ordered Si₀.₅Sn₀.₅ (space group No. 119) / DFT (PBE) / cell parameter a: 5.354 Å / c: 3.063 Å / mass density: 5.552 g/cm^3 / mean nearest-neighbor separation: 2.784 Å
cubic SrVO₃ (space group No. 221), at 12 GPa / DFT (PBE) / cell parameter a: 3.786 Å / mass density: 5.710 g/cm^3 / mean nearest-neighbor separation: 2.050 Å [measured: SrVO3 (cubic perovskite, Pm-3m) at ambient pressure: a = 3.842 Å (powder X-ray diffraction)]
AlTaO4 (space group P-4m2) / DFT (PBEsol) / cell parameter a: 3.386 Å / c: 5.108 Å / mass density: 7.710 g/cm^3 / mean nearest-neighbor separation: 1.910 Å / minimum distance from O to its nearest neighbors: 1.910 Å / longest O bond length in the first coordination shell: 1.910 Å [measured: AlTaO4 (alumotantite, Pbcn): density 7.47 g/cm³]
Th2Zn17-type Th₂Co₁₇, +1.5% uniaxial strain along [11-20] / DFT (PBEsol) / cell parameter a: 8.240 Å / c: 11.93 Å / mass density: 10.30 g/cm^3 / mean nearest-neighbor separation: 2.407 Å / minimum distance from Co to its nearest neighbors: 2.326 Å / longest Co bond length in the first coordination shell: 2.942 Å
LaOH (space group No. 70), at 9 GPa / DFT (PBE) / cell parameter a: 7.449 Å / cell length b: 9.113 Å / c: 11.33 Å / mass density: 5.386 g/cm^3 / mean nearest-neighbor separation: 2.319 Å
Y₂GeO₅ (space group No. 15) / DFT (PBE) / cell parameter a: 14.93 Å / cell length b: 6.920 Å / c: 10.61 Å / mass density: 4.706 g/cm^3 / mean nearest-neighbor separation: 1.933 Å / β (conventional cell): 121.7 degrees [measured: b = 6.829 Å (300 K, powder XRD, on the paper's own axes); Y2GeO5 (phase not stated): density 4.83 g/cm³]
ordered Sn₀.₅Ge₀.₅O₂ (space group No. 65) / DFT (PBEsol) / cell parameter a: 6.451 Å / cell length b: 6.562 Å / c: 3.058 Å / mass density: 6.551 g/cm^3 / mean nearest-neighbor separation: 1.929 Å
CdHgPCl (space group No. 25), -2.4% biaxial strain in the (010) plane / DFT (PBE) / cell parameter a: 4.546 Å / cell length b: 4.413 Å / c: 5.660 Å / mass density: 5.549 g/cm^3 / mean nearest-neighbor separation: 2.528 Å / minimum distance from Hg to its nearest neighbors: 2.445 Å
C14 ZrMn2 (space group P63/mmc) / DFT (PBEsol) / cell parameter a: 4.857 Å / c: 8.095 Å / mass density: 8.075 g/cm^3 / mean nearest-neighbor separation: 2.555 Å / minimum distance from Mn to its nearest neighbors: 2.385 Å / longest Mn bond length in the first coordination shell: 2.477 Å [measured: a = 5.039, c = 8.279 Å (MgZn2 type (C14))]
HfNb₃WC₅ (space group No. 160) / DFT (PBEsol) / cell parameter a: 3.153 Å / c: 38.51 Å / mass density: 10.53 g/cm^3 / mean nearest-neighbor separation: 2.213 Å
ordered Hf₀.₅Zr₀.₅O₂ (space group No. 7) / DFT (PBEsol) / cell parameter a: 5.032 Å / cell length b: 5.238 Å / c: 5.053 Å / mass density: 8.322 g/cm^3 / mean nearest-neighbor separation: 2.065 Å / β (conventional cell): 90.20 degrees
HfGeO4 (space group I41/a) / r2SCAN meta-GGA / cell parameter a: 4.847 Å / c: 10.48 Å / mass density: 8.503 g/cm^3 / mean nearest-neighbor separation: 1.833 Å / minimum distance from Hf to its nearest neighbors: 2.119 Å / longest Hf bond length in the first coordination shell: 2.249 Å [measured: a = 4.862, c = 10.497 Å]
NbPt3S6Se2 (space group P2/m), at 4 GPa / PBE+D3(BJ) / cell parameter a: 4.926 Å / cell length b: 3.532 Å / c: 12.03 Å / mass density: 8.158 g/cm^3 / mean nearest-neighbor separation: 2.418 Å / minimum distance from Pt to its nearest neighbors: 2.374 Å
ordered In₀.₂Ga₀.₂Al₀.₆N (space group No. 160), +2% biaxial strain in the (0001) plane / DFT (PBE) / cell parameter a: 3.281 Å / c: 39.46 Å / mass density: 4.543 g/cm^3 / mean nearest-neighbor separation: 1.938 Å / minimum distance from N to its nearest neighbors: 1.875 Å / longest N bond length in the first coordination shell: 2.102 Å
PdSeS (space group No. 14), +1% uniaxial strain along [001] / rVV10 / cell parameter a: 5.716 Å / cell length b: 5.818 Å / c: 7.734 Å / mass density: 5.619 g/cm^3 / mean nearest-neighbor separation: 2.323 Å / minimum distance from S to its nearest neighbors: 2.140 Å
ordered Hg₀.₂₅Zn₀.₇₅Se₀.₅Te₀.₅ (space group No. 156), -3% biaxial strain in the (0001) plane / DFT (PBE) / cell parameter a: 4.153 Å / c: 14.49 Å / mass density: 6.213 g/cm^3 / mean nearest-neighbor separation: 2.567 Å / minimum distance from Te to its nearest neighbors: 2.608 Å / longest Te bond length in the first coordination shell: 2.796 Å
Fe₂CoNi (space group No. 47), -1% biaxial strain in the (001) plane / DFT-LDA / cell parameter a: 2.390 Å / cell length b: 3.400 Å / c: 4.864 Å / mass density: 9.633 g/cm^3 / mean nearest-neighbor separation: 2.382 Å / minimum distance from Fe to its nearest neighbors: 2.374 Å
α-quartz SiO2 (space group P3221), at 1.5 GPa / DFT-LDA / cell parameter a: 4.806 Å / c: 5.327 Å / mass density: 2.808 g/cm^3 / mean nearest-neighbor separation: 1.611 Å / minimum distance from O to its nearest neighbors: 1.611 Å / longest O bond length in the first coordination shell: 1.618 Å [measured: SiO2 (alpha quartz, P3121) at ambient pressure: a = 4.913, c = 5.405 Å (298 K, X-ray powder diffraction); SiO2 (quartz, P3121) at ambient pressure: density 2.7 g/cm³ (298 K)]
InGaO₃ (space group No. 140), at 9 GPa / DFT (PBE) / cell parameter a: 5.385 Å / c: 7.344 Å / mass density: 7.253 g/cm^3 / mean nearest-neighbor separation: 1.984 Å / minimum distance from O to its nearest neighbors: 1.836 Å / longest O bond length in the first coordination shell: 2.231 Å
Ag₂Se (space group No. 19), +0.75% biaxial strain in the (001) plane / r2SCAN meta-GGA / cell parameter a: 4.483 Å / cell length b: 7.121 Å / c: 7.575 Å / mass density: 8.095 g/cm^3 / mean nearest-neighbor separation: 2.659 Å / minimum distance from Ag to its nearest neighbors: 2.652 Å [measured: Ag2Se (P212121): a = 4.336, b = 7.07, c = 7.774 Å (290 K, diffraction, on the paper's own axes); unstrained Ag2Se (P212121): density 8 g/cm³]
FeS (space group P4/nmm), -0.8% biaxial strain in the (001) plane / PBE+D3(BJ) / cell parameter a: 3.550 Å / c: 4.907 Å / mass density: 4.721 g/cm^3 / mean nearest-neighbor separation: 2.165 Å / minimum distance from S to its nearest neighbors: 2.165 Å / longest S bond length in the first coordination shell: 2.165 Å [measured: unstrained FeS (mackinawite, P4/nmm): a = 3.675, c = 5.03 Å (sulfur-deficient FeS1-x, x 0.04-0.07), density 4.3 g/cm³ (natural mineral, minor Ni, calculated from X-ray cell)]
cubic perovskite CaSnO₃ / r2SCAN meta-GGA / cell parameter a: 4.016 Å / mass density: 5.300 g/cm^3 / mean nearest-neighbor separation: 2.175 Å [measured: a = 3.8 Å (diffraction); CaSnO3 (perovskite type, Pnma): density 5.572 g/cm³ (X-ray cell volume)]
HfSnSi₂O₈ (space group No. 119), +1% biaxial strain in the (110) plane / DFT (PBE) / cell parameter a: 6.621 Å / c: 6.127 Å / mass density: 5.953 g/cm^3 / mean nearest-neighbor separation: 1.735 Å / minimum distance from Sn to its nearest neighbors: 2.134 Å / longest Sn bond length in the first coordination shell: 2.308 Å
ordered MoSSe₀.₂₅Te₀.₇₅ (space group No. 156), +0.5% biaxial strain in the (0001) plane / rev-vdW-DF2 / cell parameter a: 3.337 Å / c: 26.08 Å / mass density: 6.430 g/cm^3 / mean nearest-neighbor separation: 2.514 Å / minimum distance from S to its nearest neighbors: 2.428 Å / longest S bond length in the first coordination shell: 2.441 Å